(C5H5NBr)(BF4) (C2/c): calculated and measured properties

Volume
- calculated, r2SCAN: 12.18 Å³/atom
- calculated, r2SCAN+rVV10: 11.54 Å³/atom
- measured: 12.44 Å³/atom (273 K, diffraction)